DFT results

When the Mo-Rh-Al compound MoRh3Al2 (P4/mmm) is calculated with HSE (remark: without LO-TO splitting), the highest zone-center phonon is 396 cm⁻¹.
When BaZn2InSn (I-4m2) is calculated with PET-MAD-S 1.6 (machine-learned potential) (remark: without LO-TO splitting), the highest zone-center phonon is 177 cm⁻¹.
When ordered In0.25Ga0.5Al0.25 (Pmmm) is calculated with GGA-PBEsol (remark: without LO-TO splitting), the highest zone-center phonon is 240 cm⁻¹.
When MgCd2S2Se (I-4m2) (+2.4% biaxial strain parallel to (001)) is calculated with r²SCAN (remark: without LO-TO splitting), the highest zone-center phonon is 334 cm⁻¹.
When MgLu2HfO6 (R-3) is calculated with PET-OMAD-S (machine-learned potential) (remark: without LO-TO splitting), the highest zone-center phonon is 645 cm⁻¹.
When ferroelectric LiNbO3 (-1% biaxial strain parallel to (0001)) is calculated with r²SCAN (remark: without LO-TO splitting), the highest zone-center phonon is 893 cm⁻¹. Measurements on unstrained LiNbO3 (R-3) find a highest zone-centre phonon of 738 cm⁻¹ (powder, Raman scattering).
When the vanadium tantalum germanide VTaGe4 (C2/m) (at a pressure of 10 GPa) is calculated with r²SCAN (remark: without LO-TO splitting), the highest zone-center phonon is 281 cm⁻¹.
When the rubidium copper oxide RbCuO (I4/mmm) is calculated with r2SCAN+D3(BJ)-ATM (remark: without LO-TO splitting), the highest zone-center phonon is 612 cm⁻¹.
When B3As2Sb (P-4m2) is calculated with GGA-PBEsol (remark: without LO-TO splitting), the highest zone-center phonon is 692 cm⁻¹.
We ran GGA-PBEsol on ordered MgSe0.5Te0.5 (P4/mmm) (shear strain of +3.38% between the [100] and [001] directions) (remark: without LO-TO splitting) and found that its highest zone-center phonon is 247 cm⁻¹.
We ran rigid-ion Morse (force field) on lithium niobate-type MgTiO3 (remark: without LO-TO splitting) and found that its highest zone-center phonon is 822 cm⁻¹. In experiments on MgTiO3 (R-3), the highest zone-centre phonon is 714 cm⁻¹ (powder, 293 K, Raman spectroscopy).
We ran GGA-PBEsol on the Ga-Pb compound Ga4Pb (I4/m) (using the Al4Pb cell parameters) (remark: without LO-TO splitting) and found that its highest zone-center phonon is 146 cm⁻¹.
We ran HSE on the Au-Cu compound Au4Cu (I4/mmm) (remark: without LO-TO splitting) and found that its highest zone-center phonon is 184 cm⁻¹.
We ran r²SCAN on ZrFe4Au (F-43m) (-0.5% biaxial strain in the (001) plane) (remark: without LO-TO splitting) and found that its highest zone-center phonon is 360 cm⁻¹.
We ran GGA-PBEsol on the molybdenum platinum oxide MoPtO4 (I4_1md) (remark: without LO-TO splitting) and found that its highest zone-center phonon is 700 cm⁻¹.
We ran GGA-PBEsol on MgCd4SeTe4 (R3m) (remark: without LO-TO splitting) and found that its highest zone-center phonon is 266 cm⁻¹.
We ran LDA on SnH4 (C2/c) (remark: without LO-TO splitting) and found that its highest zone-center phonon is 1881 cm⁻¹.
We ran HSE on ordered Cd0.75Hg0.25O (Pm-3m) (remark: without LO-TO splitting) and found that its highest zone-center phonon is 379 cm⁻¹.
When ordered Sn0.2Ge0.1Si0.7 (Imm2) is calculated with GGA-PBEsol (remark: without LO-TO splitting), the highest zone-center phonon is 463 cm⁻¹.
We ran r²SCAN on the Mn-Ni-Ga compound MnNi3Ga2 (P-3m1) (-1.5% biaxial strain parallel to (0001)) (remark: without LO-TO splitting) and found that its highest zone-center phonon is 266 cm⁻¹.
We ran SevenNet-l3i5 (machine-learned potential) on the Rh-Sn compound Rh3Sn (I4/mmm) (-3% biaxial strain parallel to (100), zero out-of-plane strain) (remark: without LO-TO splitting) and found that its highest zone-center phonon is 223 cm⁻¹.
We ran PET-OMat-S (machine-learned potential) on ordered AlAs0.5Sb0.5 (R3m) (remark: without LO-TO splitting) and found that its highest zone-center phonon is 356 cm⁻¹.
When InCuOS (R-3m) is calculated with GGA-PBEsol (remark: without LO-TO splitting), the highest zone-center phonon is 447 cm⁻¹.
We ran PBEsol+SOC on TiSiO4 (I4_1/a) (remark: without LO-TO splitting) and found that its highest zone-center phonon is 890 cm⁻¹.